{"compound": "CoNiSi2Ge2", "space_group": "R-3m", "system": "4 + 4 superlattice", "method": "PBEsol", "formation energy [eV/atom]": -0.37}
{"compound": "Cu", "method": "PET-MAD-S 1.6 (machine-learned potential)", "volume [Å³/atom]": 11.5, "measured": "volume 11.81 Å³/atom (diffraction)"}
{"compound": "ScGe2SbS5", "system": "isolated sheet, two layers, turned 180°, S over a deeper S", "method": "rVV10", "remark": "doubtful", "work function [eV]": 6.67}
{"compound": "HfZrW2C2", "space_group": "P3m1", "system": "2 + 2 superlattice", "method": "PBEsol", "density of states within about 0.4 eV of the Fermi level [states/eV per atom]": 0.509}
{"compound": "YAl2Si2", "space_group": "P-3m1", "method": "PBEsol", "volume [Å³/atom]": 19.6, "measured": "volume 20.06 Å³/atom (diffraction)"}
{"compound": "RuCoNi", "space_group": "P3m1", "method": "r2SCAN", "magnetic moment [μB/atom]": 0.97}
{"compound": "Ga2SeS", "system": "isolated sheet, two layers, parallel, S over Se", "method": "r2SCAN+rVV10", "remark": "doubtful", "ionization potential [eV]": 5.85}
{"compound": "CoPt2Ni", "space_group": "Pmmm", "method": "PBEsol", "volume [Å³/atom]": 12.9}
{"compound": "SnBiSbTe4", "system": "isolated sheet, two layers, turned 180°, Te over a deeper Te", "method": "PW91", "ionization potential [eV]": 4.63}
{"compound": "NaAgO", "space_group": "Pmmm", "system": "1 + 1 superlattice", "method": "PBEsol+D3(BJ)", "remark": "doubtful: it includes the strain energy of another functional's geometry", "formation energy [eV/atom]": -0.71}
{"compound": "ScNbO4", "space_group": "Cmmm", "method": "r2SCAN", "formation energy [eV/atom]": -3.31}
{"compound": "LuScPBi", "space_group": "P2/m", "system": "1 + 1 superlattice", "method": "PBEsol", "volume [Å³/atom]": 23.0}
{"compound": "HfZrGeSiO8", "space_group": "P2", "system": "2 + 2 superlattice", "method": "MACE-MPA-0 (machine-learned potential)", "volume [Å³/atom]": 10.4}
{"compound": "LaPt2AlSi", "space_group": "P4/nmm", "method": "LDA", "density of states within about 0.4 eV of the Fermi level [states/eV per atom]": 0.552}
{"compound": "VTeSe", "system": "isolated sheet, two layers, parallel, Se over a hollow", "method": "PBE", "magnetic moment [μB/atom]": 0.29}
{"compound": "TiSnSe4", "space_group": "P2221", "system": "2 + 2 superlattice", "method": "PBEsol", "density [g/cm³]": 4.743, "mean distance to the nearest neighbour [Å]": 2.447, "lattice constant a [Å]": 5.711, "lattice constant b [Å]": 10.40, "lattice constant c [Å]": 5.687, "mean distance from Sn to its 4 nearest neighbours [Å]": 2.555}